compound  symmetry  functional  mean atomic volume [Å³/atom]  lab value
TiAl4  #12  PET-OMAD-S (machine-learned potential)  16.2  -
HfTiN  #65  MACE-MPA-0 (machine-learned potential)  14.0  -
face-centered cubic Sn  -  DFT (PBEsol)  26.3  Sn (I41/amd): volume = 27.05 Å³/atom (diffraction)
AlN  -  r2SCAN meta-GGA  10.4  volume = 10.43 Å³/atom (diffraction)